At the r2SCAN level, KAg2BiCl6 [R-3] shows an atomic volume of 31 Å^3/atom.
According to r2SCAN, r-Al$_{2}$Ti has an atomic volume of 16 Å^3/atom. Experiment gives Al2Ti (Cmmm) a volume of 16.09 Å³/atom (diffraction).
At the r2SCAN level, Cd$_{6}$S$_{4}$SeTe [Cm] shows a hole effective mass m$_{h}$* harmonically averaged over directions of 0.339 m_e.
At the r²SCAN+D3(BJ) level, C$_{10}$H$_{8}$Cl$_{2}$F$_{2}$N$_{2}$Pt [P$\bar{1}$] (at 0.5 GPa) shows a cell length a of 6.657 Å, a b of 6.966 Å, a lattice parameter c of 7.446 Å, a ρ$_{calc}$ of 2.744 g/cc and an avg. NN distance r$_{NN}$ of 1.277 Å. Experimentally, C10H8Cl2F2N2Pt (P-1) has a = 6.956, b = 7.019, c = 7.63 Å (150 K, diffraction structure determination, on the paper's own axes).